[DFT-PBEsol] indium yttrium aluminum nitride (InYAl₂N₄) (space group P4̄2m), C_N, 12.5% C doping: lattice constant a = 4.703 Å, lattice constant c = 4.878 Å, mean distance from the doped site to its 4 nearest neighbours = 2.115 Å, change in volume per atom = 1.436 %
[DFT-PBEsol] molybdenum nitride (MoN) (space group P6₃/mmc), Mn_Mo (site 1 of 2), biaxial ε∥ = -0.8% on (0001), doping level 1/16: lattice constant a = 2.809 Å, lattice constant c = 11.31 Å, mean distance from the doped site to its 6 nearest neighbours = 2.133 Å, change in volume per atom = -0.383 %
[DFT-r2SCAN] GeSiSn₂ (space group P3m1): lattice constant a = 4.272 Å, lattice constant c = 14.17 Å
[DFT-PBEsol] TaAsP (space group C2/m): lattice constant a = 9.058 Å, lattice constant b = 3.300 Å, lattice constant c = 7.651 Å, density = 9.485 g/cm³, mean distance to the nearest neighbour = 2.536 Å, β of the conventional cell = 118.6 °
[DFT-PBEsol] magnesium manganese aluminum selenide (Mg₂Mn₃AlSe₈) (space group R3̄m), Cu_Mg, 1 out of 4: lattice constant a = 7.488 Å, lattice constant c = 18.34 Å, mean distance from the doped site to its 4 nearest neighbours = 2.403 Å, change in volume per atom = -3.102 %
[DFT-PBE] SnS2 (space group Pa-3): lattice constant a = 6.392 Å, density = 4.650 g/cm³, mean distance to the nearest neighbour = 2.615 Å, shortest distance between two atoms = 2.615 Å [expt.: SnS2 (hexagonal, P-3m1): density = 4.5 g/cm³]
[DFT-PBE] GeO₈Si₃ (space group Pmmm): lattice constant a = 2.746 Å, lattice constant b = 6.065 Å, lattice constant c = 6.097 Å
[DFT (LDA)] magnesium zinc oxide (Mg₃Zn₅O₈) (space group Pm), Ga_Zn (site 5 of 5), 20% Ga doping: lattice constant a = 5.575 Å, lattice constant b = 3.239 Å, lattice constant c = 10.30 Å, mean distance from the doped site to its 4 nearest neighbours = 1.904 Å, change in volume per atom = 1.955 %
[DFT-PBE] GeSiW (space group I4mm): lattice constant a = 3.284 Å, lattice constant c = 8.075 Å, density = 10.85 g/cm³, mean distance to the nearest neighbour = 2.646 Å, shortest distance between two atoms = 2.644 Å
[DFT (LDA)] Pt-Cu-Sn compound PtCuSn₂ (space group P3̄m1): lattice constant a = 4.094 Å, lattice constant c = 5.176 Å, density = 10.96 g/cm³, mean distance to the nearest neighbour = 2.636 Å, shortest distance between two atoms = 2.588 Å
[rVV10] protactinium chloride (PaCl₅) (space group C2/c), Hf_Pa, 16.7% Hf doping: lattice constant a = 7.751 Å, lattice constant b = 11.15 Å, lattice constant c = 8.428 Å, mean distance from the doped site to its 7 nearest neighbours = 2.558 Å, change in volume per atom = -1.918 %
[DFT-PBEsol] Th-Ga compound ThGa₂ (space group I4₁/amd), In_Ga, 12.5% In doping, +1.6% biaxial strain in the (001) plane: lattice constant a = 4.278 Å, lattice constant c = 14.71 Å, mean distance from the doped site to its 3 nearest neighbours = 2.550 Å, change in volume per atom = 1.871 %
[DFT-PBE] vanadium iron boride (VFeB₂) (space group Amm2), Pt_Fe, 1 out of 7: lattice constant a = 2.958 Å, lattice constant b = 3.051 Å, lattice constant c = 7.826 Å, mean distance from the doped site to its 7 nearest neighbours = 2.288 Å, change in volume per atom = 2.454 %
[DFT-PBEsol] CdHgSTe (space group Pmm2), P_Te, 25% P doping: lattice constant a = 4.298 Å, lattice constant b = 4.203 Å, lattice constant c = 6.247 Å, mean distance from the doped site to its 4 nearest neighbours = 2.489 Å, change in volume per atom = -4.577 %
[DFT-r2SCAN] indium gallium nitride (InGa₄N₅) (space group I4̄), Se_N (next to 4 Ga), 1 out of 15: lattice constant a = 7.408 Å, lattice constant c = 4.704 Å, mean distance from the doped site to its 4 nearest neighbours = 2.381 Å, change in volume per atom = 5.994 %
[DFT (LDA)] hafnium titanium oxide (HfTi₃O₈) (space group P2/m), N_O (site 1 of 4), 6.25% N doping: lattice constant a = 4.606 Å, lattice constant b = 3.006 Å, lattice constant c = 9.249 Å, mean distance from the doped site to its 3 nearest neighbours = 2.021 Å, change in volume per atom = 0.705 %
[DFT-PBEsol] SiGe (space group P-3m1): lattice constant a = 3.924 Å, lattice constant c = 12.85 Å
[DFT-PBE] gold copper germanide (AuCuGe₂) (space group P3̄m1): lattice constant a = 3.967 Å, lattice constant c = 5.284 Å, density = 9.355 g/cm³, mean distance to the nearest neighbour = 2.581 Å, shortest distance between two atoms = 2.561 Å
[DFT-r2SCAN] GeMgN₂ (space group R3m): lattice constant a = 3.199 Å, lattice constant c = 16.15 Å
[DFT-PBE] Cd₂S₄SeZn₃ (space group Cm), As_S (site 4 of 4), 1 out of 12: lattice constant a = 6.947 Å, lattice constant b = 4.009 Å, lattice constant c = 16.88 Å, mean distance from the doped site to its 4 nearest neighbours = 2.438 Å, change in volume per atom = 0.899 %
[r²SCAN+D3(BJ)] aluminum antimonide (AlSb) (space group R3̄m): lattice constant a = 3.336 Å, lattice constant c = 28.84 Å, density = 5.332 g/cm³, mean distance to the nearest neighbour = 2.793 Å, mean spacing of the layers = 9.614 Å [expt.: AlSb (cubic, F-43m): density = 4.26 g/cm³ (298 K)]
[DFT-r2SCAN] In2AlGaSb3As (space group P1): lattice constant a = 4.406 Å, lattice constant b = 7.636 Å, lattice constant c = 7.642 Å
[DFT (LDA)] O₅SbTa (space group Pm): lattice constant a = 3.838 Å, lattice constant b = 3.813 Å, lattice constant c = 6.691 Å, density = 6.708 g/cm³, mean distance to the nearest neighbour = 1.913 Å, mean distance from Ta to its 6 nearest neighbours = 1.982 Å
[DFT-PBE] CSi₅ (space group P3m1): lattice constant a = 3.611 Å, lattice constant c = 9.024 Å, density = 2.484 g/cm³, mean distance to the nearest neighbour = 2.139 Å, mean distance from C to its 4 nearest neighbours = 2.098 Å
[DFT (LDA)] MnP-type PW (space group Pnma): lattice constant a = 5.662 Å, lattice constant b = 3.211 Å, lattice constant c = 6.190 Å, density = 12.68 g/cm³, mean distance to the nearest neighbour = 2.444 Å, shortest distance between two atoms = 2.444 Å [expt.: a = 5.732, b = 3.249, c = 6.225 Å (single crystal, 120 K, single-crystal XRD, on the paper's own axes), density = 12.3 g/cm³ (MnP-type)]
[DFT-PBEsol] zirconium antimonide (ZrSb), (001) slab, ca. 8 Å thick: lattice constant a = 5.614 Å, lattice constant b = 5.614 Å, mean distance to the nearest neighbour = 2.886 Å, height between the outermost atoms = 7.030 Å
[DFT-PBE] Al5PAs4 (space group R3m), Ge substituting for P, 1 in 4: lattice constant a = 4.029 Å, lattice constant c = 49.51 Å, mean distance from the doped site to its 4 nearest neighbours = 2.491 Å, change in volume per atom = 0.896 %
[rVV10] cobalt chloride (CoCl₂) (space group C2/m), Cu_Co, 1 out of 12: lattice constant a = 6.248 Å, lattice constant b = 3.539 Å, lattice constant c = 6.048 Å, mean distance from the doped site to its 6 nearest neighbours = 2.482 Å, change in volume per atom = -0.013 %
[DFT-PBE] hafnium zirconium oxide (HfZr₃O₈) (space group Amm2), Sn_Zr (site 1 of 2), 1 out of 6: lattice constant a = 3.619 Å, lattice constant b = 7.224 Å, lattice constant c = 10.55 Å, mean distance from the doped site to its 4 nearest neighbours = 2.028 Å, change in volume per atom = 0.262 %
[PBE+D3(BJ)] Hf2TiS6 (space group C2/m): lattice constant a = 12.93 Å, lattice constant b = 3.537 Å, lattice constant c = 8.355 Å, density = 5.368 g/cm³, mean distance to the nearest neighbour = 2.476 Å, β of the conventional cell = 104.7 °
[DFT-PBEsol] scandium indium aluminum nitride (ScIn₂Al₂N₅) (space group R3m): lattice constant a = 3.329 Å, lattice constant c = 41.20 Å
[DFT-PBE] hafnium zirconium nitride (HfZrN) (space group Pmn2₁), C_N, 25% C doping: lattice constant a = 3.308 Å, lattice constant b = 5.411 Å, lattice constant c = 5.400 Å, mean distance from the doped site to its 6 nearest neighbours = 2.284 Å, change in volume per atom = 1.390 %